Calculated properties

crystal  symmetry  case  measured  functional  remark  volume per atom [Å^3/atom]
LuIr₂  Fd3̄m  -  volume = 17.25 Å³/atom (diffraction)  GGA-PBEsol  -  17.1
Na₂SiO₃  Cmc2₁  -  volume = 12.58 Å³/atom (diffraction)  vdW-DF-cx  -  13.1
Fe₂BP₃O₁₂  P6₃/m  -  volume = 11.49 Å³/atom (293 K, diffraction)  GGA-PBE  -  12.1
α-BeH2  Ibam  on the r2SCAN structure  volume = 8.09 Å³/atom (diffraction)  AFQMC  in a supercell of 54 atoms, carried to the infinite crystal by the RPA  7.7